Simulation summary

* orthorhombic WMn2B2 in Pmc21: DFT (r2SCAN) maximum atomic magnetic moment μ_max 2.43 μ_B, Js 1.03 T, magnitude of the spin polarisation of the Fermi-level density of states 18 %, energy gain of the FM state over the most stable alternative spin configuration 13 meV per magnetic atom
* FeNi4Al3 in Im-3m: DFT (r2SCAN) maximum atomic magnetic moment μ_max 3.04 μ_B, Js 0.00 T, magnitude of the spin polarisation of the Fermi-level density of states 0.0 %, energy gain of the FM state over the most stable alternative spin configuration -116 meV per magnetic atom
* tetragonal CaMnSi in P4/nmm: DFT (PBE) maximum atomic magnetic moment μ_max 2.93 μ_B, Js 0.00 T, magnitude of the spin polarisation of the Fermi-level density of states 0.0 %, energy gain of the FM state over the most stable alternative spin configuration -50 meV per magnetic atom; vs observed: ordered moment = 3.27 μB (powder, for Mn, neutron diffraction)
* monoclinic Rb2NaMnCl6 in P21/c: PBE+U maximum atomic magnetic moment μ_max 3.94 μ_B, Js 0.16 T, energy gain of the FM state over the most stable alternative spin configuration 6 meV per magnetic atom